Simulation summary

DFT (LDA) run on W2S3Se (P-3m1, #164), neutral vacant selenium site (VSe), pure-element reservoirs, 36-atom supercell (remark: doubtful: it includes the strain energy of another functional's geometry) finished: defect formation enthalpy ΔHf = 2.9 eV
DFT (PBE) run on monoclinic CoGe(100), 17.1 Å thin film (remark: doubtful: the average over energy may be far from the value at the Fermi level itself, and can even change the other way) finished: N(E) within ~0.2 eV of EF = 0.667 states/eV per atom
PBE+D3(BJ) run on Al4SbPAs2 (Pm, #6), neutral lithium interstitial (Li_i), pure-element reservoirs, 32-atom supercell (remark: doubtful: it includes the strain energy of another functional's geometry) finished: defect formation enthalpy ΔHf = 0.2 eV
DFT (LDA) run on Mg2ZnO3 (Immm) finished: computed band gap Eg = 2.7 eV
DFT (r2SCAN) run on Al2TaNbTe8, two-dimensional crystal (remark: doubtful: it includes the strain energy of another functional's geometry) finished: mixing enthalpy ΔH_mix with respect to AlNbTe4 and AlTaTe4 in the same 2D structure = -0.152 meV/atom
PET-OMat-S (machine-learned potential) run on RbSO2F(001) (P21/m, #11), 13.6 Å thin film finished: E_surf = 0.1 J/m²
r2SCAN0 run on SnGeSi2O8 (Cmm2, #35), indium-for-silicon substitution (InSi) (site 1 of 2), 1 out of 4 finished: computed max. energy gap near EF = 3.309 eV, computed highest occupied to lowest unoccupied eigenvalue gap = 0.000 eV
PET-OMat-S (machine-learned potential) run on PtHgSn(110) (F-43m, #216), 4.5 Å thin film finished: E_surf = 0.6 J/m²
DFT (LDA) run on ScN (I4/mmm, #139), (001) biaxial strain, ε∥ = -3% finished: computed highest occupied to lowest unoccupied eigenvalue gap = 0.000 eV
DFT (PBE) run on TiMo2Si6(001) (C222, #21), 13.0 Å thin film finished: average nearest-neighbor distance ⟨dNN⟩ = 2.515 Å, z_max − z_min of the slab's atomic positions = 10.97 Å, smallest interatomic separation = 2.446 Å
HSE06@PBE run on MgTa2O6(010) (Pmn21, #31), 11.0 Å thin film finished: computed band gap Eg = 5.5 eV [experiment: bulk MgTa2O6 (P42/mnm): band gap = 4.28 eV (absorption edge in optical transmission)]
SCAN run on InGaSe2 (R3m, #160), two-dimensional crystal, 2-layer slab (remark: doubtful) finished: ionisation energy = 5.6 eV
DFT (PBE) run on B2NP(11-20) (R3m, #160), 7.2 Å thin film (remark: doubtful: it includes the strain energy of another functional's geometry) finished: E_surf = 0.5 J/m²
DFT (PBEsol) run on Nb2C (P-3m1, #164), neutral vacant niobium site (VNb), Nb-rich chemical potentials, 27 atoms per supercell, biaxial ε∥ = -1% in (0001) finished: defect formation enthalpy ΔHf = 5.0 eV
DFT (PBEsol) run on Sb2AsS2(110) (C2/m, #12), 3.7 Å thin film finished: average nearest-neighbor distance ⟨dNN⟩ = 2.443 Å, z_max − z_min of the slab's atomic positions = 3.858 Å, smallest interatomic separation = 2.372 Å
DFT (PBEsol) run on Ni3Fe(100) (Pmmn, #59), 8.0 Å thin film finished: N(E) within ~0.2 eV of EF = 1.065 states/eV per atom, spin polarization around the Fermi energy = -65.18 %, largest atomic spin magnetic moment = 2.883 μB
PBE+D3 run on Ga2Al3As4Sb(11-20) (R3m, #160), 6.1 Å thin film finished: ionisation energy = 5.0 eV
r2SCAN0 run on MnSbSe2I (C2/m, #12) finished: computed max. energy gap near EF = 2.780 eV, computed highest occupied to lowest unoccupied eigenvalue gap = 2.780 eV, largest atomic spin magnetic moment = 4.594 μB
PBE+D3(BJ) run on WMo3S8 (Pmm2, #25), neutral vacant molybdenum site (VMo) (site 3 of 3), pure-element reservoirs, 24-atom supercell finished: defect formation enthalpy ΔHf = 6.7 eV
DFT (PBEsol) run on Nb2AlN3(100) (C2/m, #12), 14.0 Å thin film finished: average nearest-neighbor distance ⟨dNN⟩ = 2.038 Å, z_max − z_min of the slab's atomic positions = 12.34 Å, smallest interatomic separation = 1.954 Å
spline MEAM (force field) run on Mo(001), 12.6 Å thin film finished: E_surf = 2.9 J/m² [experiment: Mo (Im-3m): mean surface energy = 1.96 J/m² (solid-vapor, at the melting point)]
r2SCAN+rVV10 run on NbMoS4 (Cm, #8), two-dimensional crystal, 2-layer slab finished: computed band gap Eg = 0.0 eV
MACE-MPA-0 (machine-learned potential) run on NiHgAl4 (R-3m), (11-20) surface, 4.1 Å film finished: E_surf = 0.9 J/m²
SCAN run on CSi3 (P3m1), As substituting for C (site 1 of 2), 1 in 8 finished: N(E) within ~0.4 eV of EF = 0.137 states/eV per atom
DFT (PBEsol) run on Al2Cu (Immm), (110) surface, 11.3 Å film finished: work function = 4.1 eV
DFT (PBEsol) run on B4N3P (Cm, #8) finished: a = 10.21 Å, b = 2.704 Å, cell parameter along the c axis = 4.748 Å, ρ = 3.319 g cm⁻³, average nearest-neighbor distance ⟨dNN⟩ = 1.626 Å, β (conventional cell) = 117.5 deg
DFT (r2SCAN) run on RuCo3Ni2 (Pmmm, #47) finished: magnetic moment = 1.3 μB per atom
DFT (PBE) run on GaInAsSb (R3m, #160), carbon-for-arsenic substitution (CAs), 1 out of 7 finished: N(E) within ~0.4 eV of EF = 0.158 states/eV per atom
PBE+U+D3(BJ) run on zincblende ZnS finished: static k value = 9 [experiment: static permittivity = 8.9 (300 K, oscillator fit to infrared reflectivity)]
DFT (PBE) run on CuO(101) (P42/mmc, #131), 7.7 Å thin film finished: N(E) within ~0.2 eV of EF = 0.714 states/eV per atom
DFT (PBEsol) run on CoFe (R-3m, #166), aluminum-for-iron substitution (AlFe), 1 out of 16 finished: a = 2.494 Å, cell parameter along the c axis = 12.08 Å, avg. dopant–NN distance (12 neighbors) = 2.504 Å, relative variation of the volume per atom = 0.086 %
DFT (PBEsol) run on ZrGeO4 (F222, #22) (remark: doubtful) finished: directional harmonic mean hole mass ⟨1/mh*⟩⁻¹ = 5.455 m0